{"compound": "palladium thiophosphate", "space_group": "P3̄m1", "method": "r2SCAN+rVV10", "V/N [Å^3/atom]": 23, "lab value": "volume = 22.54 Å³/atom (diffraction)"}
{"compound": "Y₂BaS₄", "space_group": "Pnma", "method": "r2SCAN+rVV10", "magnetic moment per atom [μB per atom]": 0.0}
{"compound": "LuCo3", "space_group": "Pm-3m", "method": "r2SCAN", "E_f [eV/atom]": 0.1}
{"compound": "BIBO", "space_group": "C2", "method": "G₀W₀@r2SCAN (with r2SCAN's spin-orbit coupling added)", "calculated direct QP gap (G₀W₀+SOC) [eV]": 6.32, "calculated ΔEg (direct minus fundamental, SOC-corrected G0W0) [eV]": 0.49}
{"compound": "Gd₂CaTe₄", "space_group": "C2/m", "method": "r2SCAN+rVV10", "V/N [Å^3/atom]": 35}
{"compound": "Cd₂MgSe₂S", "space_group": "Cmc2₁", "method": "an optimally tuned hybrid (PBE-based)", "tuned short-range exact-exchange admixture [%]": 36.2, "mean-square spread of the Wannier orbital chosen for optimal tuning [Å²]": 2.67}
{"compound": "CaMg6Hf(BO3)6", "space_group": "R-3", "method": "r2SCAN", "E_f [eV/atom]": -2.9}
{"compound": "Zr₃₆Li", "space_group": "P6̄m2", "system": "treated as non-magnetic", "method": "r2SCAN", "E_f [eV/atom]": 0.1}
{"compound": "BiY₃Ba₈Sb₄O₂₄", "space_group": "Pm3̄m", "method": "HSE06", "calculated electronic band gap [eV]": 4.3}
{"compound": "orthorhombic trichromium dicarbide", "system": "(1 0 0) face, treated as non-magnetic", "method": "PBEsol", "workfunction [eV]": 4.1}
{"compound": "MgSr₂TeO₆", "space_group": "I4/m", "method": "r2SCAN+U, scaled to measurement", "r²SCAN+U emission energy Eem of Mn²⁺ [eV]": 1.99}
{"compound": "Zr₃Th₂Si₄", "space_group": "P4₁2₁2", "system": "(1 1 0) face", "method": "RPBE", "DFT-RPBE adsorption energy E_ads of N [eV]": -2.64}
{"compound": "GaAl2Te3", "space_group": "C2/m", "method": "r2SCAN+rVV10", "magnetic moment per atom [μB per atom]": 0.0}
{"compound": "Ru₅CoSc₆", "space_group": "Immm", "method": "r2SCAN", "V/N [Å^3/atom]": 16}
{"compound": "YAl₇Si₁₆O₄₈", "space_group": "P1", "method": "HSE06", "calculated electronic band gap [eV]": 5.4}
{"compound": "Ti3Nb2Ga3", "space_group": "P63/mcm", "method": "r2SCAN", "G [GPa]": 84, "Young modulus [GPa]": 211}
{"compound": "Nb₁₅In₁₆AgO₄₈", "space_group": "P1", "method": "r2SCAN+rVV10", "D_calc [g cm⁻³]": 5.35, "E_hull (compound itself excluded from the hull) [meV/atom]": 124, "crystal binding energy relative to isolated atoms [eV/atom]": 5.80, "electronic DOS g(EF) [per eV per atom]": 0.07}
{"compound": "kotulskite (PdTe)", "space_group": "P63/mmc", "system": "compare: mixture", "method": "PBEsol against the same mixture relaxed again", "PBEsol decomposition energy ΔE_decomp (compound minus competing-phase mixture) [meV/atom]": 2}
{"compound": "ZrCuSiAs-type ZnLaAsO", "method": "HSE06", "calculated direct band gap [eV]": 1.31, "calculated band-gap energy (incl. SOC) [eV]": 1.19, "lab value": "optical gap = 1.5 eV (direct allowed; weak absorption tail below 3 eV, assigned with bulk data and calculations, optical absorption), band gap = 1.5 eV (tetragonal ZrCuSiAs-type, quoted from earlier work)"}
{"compound": "HgSc₃N", "space_group": "Pm3̄m", "method": "r2SCAN+rVV10", "E_f [eV/atom]": -1.3}
{"compound": "HgY₄S₂", "space_group": "Cmcm", "method": "r2SCAN", "compression modulus [GPa]": 79}
{"compound": "Hf20Ag3Sn12Bi", "space_group": "P-31m", "method": "r2SCAN", "V/N [Å^3/atom]": 21}
{"compound": "ScZn₂SbO₆", "space_group": "R3", "system": "(101̄7) face", "method": "r2SCAN", "surface formation energy [J m-2]": 1.5}
{"compound": "NiTc", "space_group": "P4/mmm", "method": "r2SCAN", "D_calc [g cm⁻³]": 10.44, "E_hull (compound itself excluded from the hull) [meV/atom]": 284, "crystal binding energy relative to isolated atoms [eV/atom]": 5.25, "electronic DOS g(EF) [per eV per atom]": 1.11}